At the HSE06 level, O<sub>2</sub>Si (Ibam, No. 72) shows a theoretical minimum direct band gap of 7.70 eV. Measurements on O2Si (P42/mnm) find an optical gap of 8.75 eV (single crystal, 290 K, optical absorption threshold).
At the Slack's formula on r²SCAN+U's elastic constants level, MgNiO<sub>2</sub> (P4/mmm, No. 123) shows a lattice thermal conductivity estimated with the Slack equation at room temperature of 58.5 W m-1 K-1.
At the r2SCAN level, Ti3MoC4 (R-3m) shows a formation energy with respect to competing phases of 0 meV atom⁻¹ and an electronic DOS g(E<sub>F</sub>) of 0.07 per eV per atom.
According to DD-r²SCANH with spin-orbit coupling, As<sub>4</sub>CuScSi<sub>2</sub> (I-4, No. 82) has a theoretical band-gap energy of 1.40 eV.
According to Boltzmann equation in r²SCAN, AgCuZn2Au2Si2Te8 (P1) has a ⟨Γ/ω⟩ (phonon BTE, r2SCAN, 300 K) of 9.78 %.
According to PBEsol, delafossite CuRhO2 (R-3m) has a shear modulus of 47 GPa and a Young's modulus of 129 GPa.
According to r2SCAN, Ba<sub>4</sub>Fe<sub>2</sub>H<sub>15</sub>KLi<sub>2</sub> (P-3m1, No. 164) has a shear modulus of 25 GPa and a Young's modulus of 61 GPa.
At the r²SCAN+rVV10 level, SiTe<sub>8</sub>W<sub>4</sub>(4 1 1) (F-43m, No. 216) shows a surface formation energy of 0.64 J/m^2.
According to r2SCAN, CsBeB3O6 (Pna21) has a net spin moment of 0.00 Bohr magnetons per atom.
According to r2SCAN, Al<sub>6</sub>Co<sub>2</sub>Ga<sub>3</sub>Sr (P6/mmm, No. 191) has a line resistivity at 8 nm linewidth and 300 K (square cross-section, r2SCAN) of 26.7 μΩ·cm.
According to Boltzmann equation in r²SCAN, IrLa<sub>6</sub>O<sub>12</sub> (R-3, No. 148) has a fraction of the phonon thermal conductivity carried by interband tunneling at room temperature (r2SCAN BTE) of 9.35 % and a ⟨Γ/ω⟩ (phonon BTE, r2SCAN, 300 K) of 2.47 %.
At the r2SCAN level, HfSiTe (P4/nmm, No. 129) shows a r2SCAN electron-phonon resistivity at room temperature in the lowest-resistivity direction of 11.16 μΩ·cm, a resistivity anisotropy ρ<sub>max</sub>/ρ<sub>min</sub> (r2SCAN) of 18.32, a phonon-limited resistivity at 77 K from the Ziman formula (r2SCAN) of 1.86 μΩ·cm, a temperature coefficient of resistivity (TCR) due to electron-phonon scattering at room temperature, calculated with r2SCAN of 0.395 % per K, a Drude momentum relaxation time at room temperature calculated with r²SCAN of 22.0 fs and a Drude plasma frequency calculated with r2SCAN of 3.70 eV.
According to r2SCAN, Nb<sub>6</sub>RbS<sub>8</sub> (P-6, No. 174) has a net spin moment of 0.00 Bohr magnetons per atom.
At the HSE06 level, MoBO₃ (P6̄2c, no. 190) shows a theoretical band-gap energy of 3.76 eV.
At the r2SCAN level, Ga<sub>2</sub>Se<sub>3</sub> (Cmc2<sub>1</sub>, No. 36) shows a theoretical Kane energy at the minimum direct band gap of 0.16 eV.
At the r²SCAN+rVV10 level, SnTe (Pnma, No. 62) shows a shear modulus of 16 GPa and a Young's modulus of 39 GPa. Measurements on SnTe (Fm-3m) find a shear modulus of 20.8 GPa (isotropic average of measured elastic constants) and a Young's modulus of 51.2 GPa (ultrasonic pulse echo).
At the r2SCAN level, BeGeN<sub>2</sub> (I-42d, No. 122) shows a shear modulus of 155 GPa and a Young's modulus of 373 GPa.
At the r2SCAN level, BaBiMg<sub>2</sub>Sb(0 0 1) (Pnma, No. 62) shows a surface formation energy of 0.56 J/m^2.
According to r2SCAN, Dy<sub>2</sub>Ni<sub>3</sub>OP<sub>3</sub> (P4/nmm, No. 129) has a compression modulus of 132 GPa.
At the r²SCAN+rVV10 level, F<sub>8</sub>In<sub>2</sub>Zn<sub>3</sub> (C2/m, No. 12) shows a compression modulus of 23 GPa.
According to r2SCAN, B<sub>4</sub>C<sub>3</sub> (R-3m, No. 166) has a density of 2.29 g/cm^3, a formation energy with respect to competing phases of 515 meV atom⁻¹, a cohesive energy of 6.36 eV/atom and an electronic DOS g(E<sub>F</sub>) of 0.31 per eV per atom.
At the Boltzmann equation in the hybrid HSE06, with P's mass set to 74.9 level, cristobalite-type BO<sub>4</sub>P (temperature: 300, mass of: P, mass: 74.9) shows a wave-like tunneling fraction of κ<sub>L</sub> at room temperature from the HSE06 Boltzmann transport equation with one element's atomic mass altered of 0.27 %, a proportion of heat-carrying phonon scattering due to 4-phonon interactions at room temperature (Peierls-Boltzmann equation, HSE06 hybrid functional, one element assigned a different mass) of 12.6 %, a phonon mean free path at 50% cumulative lattice thermal conductivity at room temperature (BTE, HSE06, one element's mass changed) of 53.5 nm, a κ<sub>L</sub> along a at room temperature (HSE06 BTE, one element's mass changed) of 53.21 W m-1 K-1, a lattice thermal conductivity along the b axis at room temperature from the Boltzmann transport equation in HSE06 with the atomic mass of one element changed of 53.21 W m-1 K-1 and a lattice thermal conductivity along the c axis at room temperature (BTE, HSE06) with the atomic mass of one element altered of 39.03 W m-1 K-1.
At the HSE06 level, Ga<sub>2</sub>O<sub>7</sub>Pt<sub>2</sub> (P2/m, No. 10) shows a κ<sub>L</sub> along a at room temperature (HSE06, BTE) of 6.68 W m-1 K-1, a HSE06 phonon thermal conductivity in the b direction at room temperature from Boltzmann transport theory of 21.22 W m-1 K-1, a κ<sub>L</sub>,c (300 K, BTE, HSE06) of 5.65 W m-1 K-1, a phonon mean free path at 50% cumulative lattice thermal conductivity at room temperature (BTE, HSE06) of 40.3 nm, an average isotopically pure lattice thermal conductivity at room temperature (BTE, HSE06) of 11.24 W m-1 K-1 and a 4ph share of the total scattering rate of heat-carrying phonons at room temperature (HSE06 phonon BTE) of 8.3 %.
According to r²SCAN+rVV10, NaLiCdTe2 (P3m1) has a heat of formation of -0.92 eV/atom.